DFT results

Calculations on Bi substituting for Sn in SnSiO4 (Cmmm) (under +2% of biaxial strain in the (001) plane ({001} on the underlying tetragonal axes), 1 in 4) with DFT-PBEsol yield a calculated largest spacing between adjacent energy levels near the Fermi level of 0.993 eV and a calculated ε(lowest unoccupied) − ε(highest occupied) of 0.000 eV.

Calculations on the Si_{Al} defect in AlInSb2 (#156) (-1.2% biaxial strain in the (0001) plane, 1/9 doping) with mBJ yield a calculated largest spacing between adjacent energy levels near the Fermi level of 0.302 eV and a calculated ε(lowest unoccupied) − ε(highest occupied) of 0.000 eV.

Experiment gives InGaZnO4 (phase not stated) a band gap of 3.4 eV. Calculations on InGaZnO4 (R3m) with PBEsol+D3(BJ) yield a calculated largest spacing between adjacent energy levels near the Fermi level of 1.097 eV and a calculated ε(lowest unoccupied) − ε(highest occupied) of 1.097 eV.

Calculations on the V_{In}[0] defect in GaIn2N3 (#12) (in-plane biaxial strain of +2.25%, (10-10) orientation (pseudocubic {211}), 24-atom simulation cell) with DFT-PBE (remark: doubtful: the cells may differ in a second way, such as a distortion that only some of them made, so their differences needn't come from the stated change) yield a calculated largest spacing between adjacent energy levels near the Fermi level of 0.539 eV.

When undoped SiO2 (quartz, P3121) is measured, the band gap is 9.0 eV (approximate). Calculations on the Sb_{Si} defect in α-quartz SiO2 (16.7% Sb doping) with PBE0 yield a calculated largest spacing between adjacent energy levels near the Fermi level of 2.581 eV, a calculated ε(lowest unoccupied) − ε(highest occupied) of 2.436 eV, a cell spin magnetic moment of 1 μB and a largest local spin magnetic moment μ_spin of 0.240 μB.

Calculations on Ge3Sn3N8 (C2) with DFT-PBE yield a calculated largest spacing between adjacent energy levels near the Fermi level of 0.630 eV and a calculated ε(lowest unoccupied) − ε(highest occupied) of 0.630 eV.

In experiments on MgTe (P63mc), the band gap is 3.49 eV (β, wurtzite, direct). With DFT-HSE06, we obtain for wurtzite MgTe a calculated largest spacing between adjacent energy levels near the Fermi level of 3.183 eV and a calculated ε(lowest unoccupied) − ε(highest occupied) of 3.183 eV.

Calculations on the Si_{Zn}[0] defect in ZnSiO3 (#155) (cell size N_atoms = 40) with DFT-PBE yield a calculated largest spacing between adjacent energy levels near the Fermi level of 2.023 eV and a calculated ε(lowest unoccupied) − ε(highest occupied) of 1.607 eV.

Calculations on Si substituting for In in Cu2InScO4 (P2/m) (1 in 4) with DFT-PBEsol yield a calculated largest spacing between adjacent energy levels near the Fermi level of 1.172 eV and a calculated ε(lowest unoccupied) − ε(highest occupied) of 0.000 eV.

Calculations on rock-salt MgS (Fm-3m) with PBE+D3 yield a calculated largest spacing between adjacent energy levels near the Fermi level of 2.792 eV and a calculated ε(lowest unoccupied) − ε(highest occupied) of 2.792 eV.

With DFT-PBE, we obtain for the F_{i}[0] defect in Mn3MgLi2O8 (#166) (cell size N_atoms = 28) a calculated largest spacing between adjacent energy levels near the Fermi level of 0.823 eV and a calculated ε(lowest unoccupied) − ε(highest occupied) of 0.000 eV.

Calculations on K2O6BrCl (R3m) with HSEsol yield a calculated largest spacing between adjacent energy levels near the Fermi level of 5.931 eV and a calculated ε(lowest unoccupied) − ε(highest occupied) of 5.931 eV.

With HSE06@PBE, we obtain for the V_{O}[0] defect (12-fold site) in YLaO3 (#156) (cell size N_atoms = 30) a calculated largest spacing between adjacent energy levels near the Fermi level of 3.662 eV and a calculated ε(lowest unoccupied) − ε(highest occupied) of 1.705 eV.

Calculations on Al5InAs6 (#156) with DFT (LDA) yield a calculated largest spacing between adjacent energy levels near the Fermi level of 1.001 eV and a calculated ε(lowest unoccupied) − ε(highest occupied) of 1.001 eV.

Measurements on undoped CrAgSe2 (ordered layered phase, R3m) find a band gap of 0.5 eV (single crystal, optical conductivity from reflectivity). With PBE0, we obtain for the Rb_{Ag} defect in CrAgSe2 (#160) (1 out of 7) a calculated largest spacing between adjacent energy levels near the Fermi level of 1.484 eV, a calculated ε(lowest unoccupied) − ε(highest occupied) of 1.484 eV, a cell spin magnetic moment of 21 μB and a largest local spin magnetic moment μ_spin of 3.291 μB.

With HSE06@PBE, we obtain for a neutral O interstitial in YGe2NbO8 (I-4) (24-atom cell) a calculated largest spacing between adjacent energy levels near the Fermi level of 4.711 eV and a calculated ε(lowest unoccupied) − ε(highest occupied) of 4.711 eV.

With DFT-HSE06, we obtain for an atomically thin sheet of Sb8PTe11 a calculated largest spacing between adjacent energy levels near the Fermi level of 0.966 eV, a calculated ε(lowest unoccupied) − ε(highest occupied) of 0.000 eV and a largest local spin magnetic moment μ_spin of 0.115 μB.

Calculations on LuNaO2 (#141) with vdW-DF-cx yield a calculated largest spacing between adjacent energy levels near the Fermi level of 3.884 eV and a calculated ε(lowest unoccupied) − ε(highest occupied) of 3.884 eV.

With HSE06@PBE, we obtain for Mg3In2SiO8 (P1) a calculated largest spacing between adjacent energy levels near the Fermi level of 4.047 eV and a calculated ε(lowest unoccupied) − ε(highest occupied) of 4.047 eV.

With DFT-HSE06, we obtain for Y2Sc2InN5 (R-3m) a calculated largest spacing between adjacent energy levels near the Fermi level of 1.565 eV and a calculated ε(lowest unoccupied) − ε(highest occupied) of 1.565 eV.

Calculations on the Fe_{Ga} defect in AlGaIn2N4 (#4) (1 out of 4) with DFT-PBE yield a calculated largest spacing between adjacent energy levels near the Fermi level of 0.575 eV and a calculated ε(lowest unoccupied) − ε(highest occupied) of 0.575 eV.

As measured, undoped InSe (rhombohedral, R3m) has a band gap of 1.32 eV (indirect). With PBE+D3(BJ), we obtain for the Ga_{In} defect (site 1 of 2) in γ-InSe (#160) (1 out of 14) a calculated largest spacing between adjacent energy levels near the Fermi level of 0.387 eV and a calculated ε(lowest unoccupied) − ε(highest occupied) of 0.387 eV.

With HSE06@PBE, we obtain for Hf2S3Se (#156) a calculated largest spacing between adjacent energy levels near the Fermi level of 1.347 eV and a calculated ε(lowest unoccupied) − ε(highest occupied) of 1.347 eV.

Experiment gives undoped SiC (4H, P63mc) a band gap of 3.2 eV (298 K). Calculations on the C_{i}[0] defect in 4H-SiC (cell size N_atoms = 72) with HSE06@PBE (remark: doubtful) yield a calculated largest spacing between adjacent energy levels near the Fermi level of 0.993 eV.

Experiment gives undoped AgO4I (I41/a) a band gap of 1.69 eV (direct). Calculations on the S_{I} defect in AgO4I (#121) (1 out of 4) with PBE0 yield a calculated largest spacing between adjacent energy levels near the Fermi level of 1.948 eV and a calculated ε(lowest unoccupied) − ε(highest occupied) of 0.000 eV.

Calculations on a neutral Na vacancy (site 2 of 2) in Na3LiAl4O8 (C2) (32-atom cell) with DFT-r2SCAN yield a calculated largest spacing between adjacent energy levels near the Fermi level of 4.609 eV and a calculated ε(lowest unoccupied) − ε(highest occupied) of 0.000 eV.

In experiments on GaAlO3 (alloy, R-3c), the band gap is 6.45 eV (film, XPS energy-loss onset). Calculations on the V_{Al}[0] defect in GaAlO3 (#161) (cell size N_atoms = 40) with DFT (LDA) yield a calculated largest spacing between adjacent energy levels near the Fermi level of 3.163 eV and a calculated ε(lowest unoccupied) − ε(highest occupied) of 0.000 eV.

With DFT-PBEsol, we obtain for ZnMg2O3 (#12) a calculated largest spacing between adjacent energy levels near the Fermi level of 2.672 eV and a calculated ε(lowest unoccupied) − ε(highest occupied) of 2.672 eV.

Calculations on AlInO3 (#74) with r2SCAN+rVV10 yield a calculated largest spacing between adjacent energy levels near the Fermi level of 2.267 eV and a calculated ε(lowest unoccupied) − ε(highest occupied) of 2.267 eV.

Calculations on the Bi_{Si} defect (site 5 of 5) in HfSi5N8 (#6) (1 out of 15) with DFT-PBE yield a calculated largest spacing between adjacent energy levels near the Fermi level of 1.457 eV and a calculated ε(lowest unoccupied) − ε(highest occupied) of 0.184 eV.

Calculations on a neutral Nb-on-V antisite in NbVO5 (Cm) (28-atom cell) with PBE+U yield a calculated largest spacing between adjacent energy levels near the Fermi level of 2.116 eV and a calculated ε(lowest unoccupied) − ε(highest occupied) of 2.116 eV.

Calculations on the Zn_{Li} defect (site 1 of 2) in NbTaLi2O6 (#146) (1 out of 8) with DFT-PBE yield a calculated largest spacing between adjacent energy levels near the Fermi level of 3.155 eV and a calculated ε(lowest unoccupied) − ε(highest occupied) of 0.000 eV.